[HSE06+D3(BJ)] Hf3Se4Te2 [C2/m, #12], -4.5% biaxial strain parallel to (100): computed VBM–CBM gap = 0.00 eV
[evGW0@PBEsol] Zn2In3AlO8 [R-3m, #166]: computed VBM–CBM gap = 3.34 eV
[SG4] Ti2AlN [C2/m, #12]: computed VBM–CBM gap = 0.00 eV [lab value: Ti2AlN (MAX phase, P63/mmc): band gap = 0 eV (a metal, no gap)]
[HSE03] Nb4C2SeSTe2 [Cm, #8]: computed VBM–CBM gap = 0.00 eV
[DD-RSH-CAM] Sr2STe [P4/mmm]: computed VBM–CBM gap = 3.19 eV
[hybrid DFT (HSE06)] Ni8Sn [I4/mmm, #139], +3% biaxial strain parallel to (001) (remark: doubtful: the cell isn't fully relaxed): computed VBM–CBM gap = 0.00 eV
[hybrid DFT (HSE06)] PtSe [P4_2/mmc, #131], at the lattice parameters of PtS: computed VBM–CBM gap = 1.35 eV
[GLLB-SC] PbGe2Si3N8 [R-3m]: computed VBM–CBM gap = 1.91 eV
[PBEsol+SOC] BaSrZnGa [R3m]: computed VBM–CBM gap = 0.00 eV
[DFT (r2SCAN)] ScInAl2N4 [R3m, #160], +0.5% biaxial strain parallel to (0001): computed VBM–CBM gap = 1.97 eV
[DFT (r2SCAN)] FeSi-type chromium monosilicide: computed VBM–CBM gap = 0.00 eV [lab value: band gap = 0 eV (metallic, no gap)]
[DFT (LDA)] SnS (tin monosulfide) [P3m1, #156] (remark: doubtful: it relaxed to a cell whose proportions differ from the given one's by over 8%): computed VBM–CBM gap = 0.00 eV [lab value: SnS (orthorhombic, Pnma): band gap = 1.07 eV (ceramic)]
[DFT (r2SCAN)] Na2S (sodium sulfide) [P4_2/mnm, #136]: computed VBM–CBM gap = 2.34 eV
[DFT (r2SCAN)] Mg4La2ZnHg3 [Amm2, #38]: computed VBM–CBM gap = 0.00 eV
[DD-r2SCANH] SrPbHf2S6 [Imm2]: computed VBM–CBM gap = 2.13 eV
[hybrid DFT (HSE06)] CsRbLi4Br6 [C2/m, #12]: computed VBM–CBM gap = 5.43 eV
[hybrid DFT (HSE06)] Rb2SrIn [P4/mmm, #123], at the lattice parameters of Ba2SrIn: computed VBM–CBM gap = 0.00 eV
[DFT-PBEsol] Ga2Al4N3As3 [P3m1, #156]: computed VBM–CBM gap = 0.00 eV
[hybrid DFT (HSE06)] α-tin [Fd-3m, #227], external pressure of 0.5 GPa: computed VBM–CBM gap = 0.00 eV [lab value: Sn (Fd-3m) at ambient pressure: band gap = 0 eV (at an unstated temperature)]
[r2SCAN50] HfTi2SnC4 [P3m1, #156]: computed VBM–CBM gap = 3.56 eV
[MS-PBEl] Ca2LaS3 [P-3m1, #164]: computed VBM–CBM gap = 0.00 eV
[DFT-PBEsol] YZnNiSn2 [I-4m2, #119]: computed VBM–CBM gap = 0.00 eV
[HISS] Ga2AsN [Cm, #8]: computed VBM–CBM gap = 1.91 eV
[DFT (r2SCAN)] Mn2AuC [C2/m, #12]: computed VBM–CBM gap = 0.00 eV
[mBJ] Mg2CdHgTe4 [P3m1, #156], +2% biaxial strain parallel to (0001): computed VBM–CBM gap = 1.12 eV
[r2SCAN-L] RbMoTeO6 [P312] (remark: doubtful: a missing or small moment may come from starting with too little spin, or none): computed VBM–CBM gap = 0.00 eV
[HSE12] Y2AgHgGa4Al2 [C222, #21]: computed VBM–CBM gap = 0.00 eV
[hybrid DFT (HSE06)] TaPd [P4/nmm, #129], -1.6% uniaxial strain parallel to [100]: computed VBM–CBM gap = 0.00 eV
[HISS] NaAgAl2S4 [I-4, #82], +1% biaxial strain parallel to (001): computed VBM–CBM gap = 4.14 eV
[mBEEF] CsCl-type YIn: computed VBM–CBM gap = 0.00 eV
[DFT (r2SCAN)] Pt3SSe5 [R3]: computed VBM–CBM gap = 0.00 eV
[hybrid DFT (HSE06)] Ag2HfSe3 [Imm2]: computed VBM–CBM gap = 2.35 eV